Simulation summary

Cd3S2Se (space group Pmn21, no. 31) | DFT-r2SCAN | average volume per atom: 26.5 Å³ per atom
Ca4ZnCdAs4 (space group Cm) | SevenNet-0 (machine-learned potential) | isotropic aggregate VS: 2.083 km s⁻¹ | elastic-constant Debye temperature TD: 236.6 K
Mo3Sn (space group P4/mmm, no. 123) | AM05 | formation energy per atom: 0.25 eV/atom
SrPtPdGa2 (space group I-4m2, no. 119) | DFT (LDA) | density of states N(E) averaged over approximately EF ± 0.2 eV: 0.494 states/eV per atom
YRhInGa4 (space group P4/mmm) | DFT-HSE06 (remark: doubtful: it includes the strain energy of another functional's geometry) | formation energy per atom: -0.67 eV/atom
Na2LaScSeS3 (space group Pm, no. 6), under biaxial strain of +2% in the (010) plane | r²SCAN+rVV10 | E_strained − E_unstrained: 5.461 meV per atom | mean biaxial stress (tension positive): 1.827 GPa
γ-Mg2GeO4 | DFT-r2SCAN | average volume per atom: 10.0 Å³ per atom; vs observed: volume 10.01 Å³/atom (diffraction)
ZnN6 (space group P21/c), +1.5% biaxial strain in the (100) plane, other dimensions held | r²SCAN+D3(BJ) | calculated lowest direct bandgap: 4.279 eV